Al6 Ni5 Pd1 in C2/m, no. 12, under biaxial strain of +0.75% in the (010) plane by PBE => computed band gap Eg 0.0 eV
Cd1 Pb1 Se1 Te1 in P3m1, no. 156 by PBE => mh* (harmonic average over directions) 0.428 mₑ
L12 FePt3 in Pm-3m, no. 221 by PET-OMat-S (machine-learned potential) (remark: not the ground state) => mean atomic volume 15 Å³/atom; vs experimental value: volume 14.42 Å³/atom (diffraction)
Mo1 Si6 W2 in C2/m, no. 12, under biaxial strain of +1% in the (010) plane by MACE-MPA-0 (machine-learned potential) => softest optical mode frequency at q = 0 (negative if unstable) 116.1 cm-1